Simulation summary

Q: What does r2SCAN+rVV10 give for AgI3 (silver iodide) in C2?
A: The total magnetic moment per atom is 0.0 μB/atom.

Q: What does r²SCAN give for TiPtSi (titanium platinum silicide) in F-43m?
A: The average volume per atom is 17 A^3/atom.

Task: estimate the r2SCAN+rVV10 result for NaSbS2 in Fdd2.
Answer: average volume per atom 23 A^3/atom
Experiment gives NaSbS2 (P-1) a volume of 23.95 Å³/atom (diffraction).

Task: estimate the r2SCAN, for the best-conducting or the mean polarisation result for BaIrIn2Pb2 in Pmma.
Answer: lowest plasmon energy for the electric field along the most conductive direction or averaged over directions 11.72 eV

Task: estimate the GGA-PBE result for intermetallic BaCd3In2 in P6/mmm.
Answer: total magnetic moment per atom 0.0 μB/atom

Task: estimate the r²SCAN result for Ti3Mo2Si3B in P6_3/mcm.
Answer: crystal density 5.82 g/cc, E_hull (compound itself excluded from the hull) 26 meV per atom, cohesive energy of the solid 5.79 eV atom⁻¹ and electronic DOS g(E_F) 0.45 per eV per atom

Q: What does r²SCAN give for LaPtP (lanthanum platinum phosphide) in I4_1md?
A: The crystal density is 9.52 g/cc, the E_hull (compound itself excluded from the hull) is -86 meV per atom, the cohesive energy of the solid is 5.88 eV atom⁻¹ and the electronic DOS g(E_F) is 0.41 per eV per atom.

Q: What does r2SCAN+U give for Sr2CoNbO6 (strontium cobalt niobium oxide) in Fm-3m?
A: The total magnetic moment per atom is 0.0 μB/atom.

Task: estimate the r²SCAN result for ScAuSi (scandium gold silicide) in P6_3mc.
Answer: crystal density 8.41 g/cc, E_hull (compound itself excluded from the hull) -54 meV per atom, cohesive energy of the solid 4.82 eV atom⁻¹ and electronic DOS g(E_F) 0.15 per eV per atom

Q: What does r2SCAN+rVV10 with independent particles and HSE06's gap, at 589 nm give for Li11Ta3O9F4 in Cm?
A: The index of refraction at λ = 589 nm (if hν is below the direct bandgap) is 2.07.

Task: estimate the GGA-PBEsol result for Na5Sb2H in Amm2.
Answer: total magnetic moment per atom 0.0 μB/atom

Task: estimate the r²SCAN result for CaYSe2 (calcium yttrium selenide) in P4/mmm.
Answer: total magnetic moment per atom 0.0 μB/atom

Task: estimate the r²SCAN result for Be2TaN2 (beryllium tantalum nitride) in P-3m1.
Answer: formation enthalpy -0.9 eV atom⁻¹

Q: What does GGA-PBEsol give for RaAgO2 (radium silver oxide) in P4/mmm?
A: The ω_log is 29.7 meV and the product λ⟨ω²⟩ of EPC constant and mean square phonon frequency is 342 meV².

Task: estimate the r²SCAN result for YCoSn2 in Cmcm.
Answer: average volume per atom 21 A^3/atom

Task: estimate the vdW-DF3-opt2 result for ilmenite MgSnO3.
Answer: total magnetic moment per atom 0.0 μB/atom

Task: estimate the r²SCAN result for KSr3PaO6 (potassium strontium protactinium oxide) in R-3c.
Answer: crystal density 5.61 g/cc, E_hull (compound itself excluded from the hull) 68 meV per atom and cohesive energy of the solid 5.81 eV atom⁻¹

Task: estimate the HSE06+D3 result for BaHgBO3 in C2/m.
Answer: total magnetic moment per atom 0.0 μB/atom

Q: What does r2SCAN+D4 give for GaAsCl8 in F-43m?
A: The total magnetic moment per atom is 0.0 μB/atom.

Task: estimate the r²SCAN result for Ti4N3H in Pm-3m.
Answer: average volume per atom 9 A^3/atom

Q: What does r²SCAN give for Co3Cu2Be3Si (cobalt copper beryllium silicide) in I4mm?
A: The theoretical E_gap is 0.0 eV.

Task: estimate the r2SCAN+rVV10 result for Bi4Ga2Se9 in C2/m (remark: without LO-TO splitting).
Answer: highest optical phonon frequency at Γ 265 cm⁻¹

Task: estimate the r2SCAN+rVV10 result for Na2ThP2 in P-3m1.
Answer: total magnetic moment per atom 0.0 μB/atom

Q: What does r2SCAN+rVV10 give for cubic NaTaO3 in Pm-3m?
A: The maximum eigenvalue of the hole effective-mass tensor is 1.932 m_e, the energy separation to the next band at the valence band maximum is 0.00 eV and the N_v*K* (electrons) is 9.9.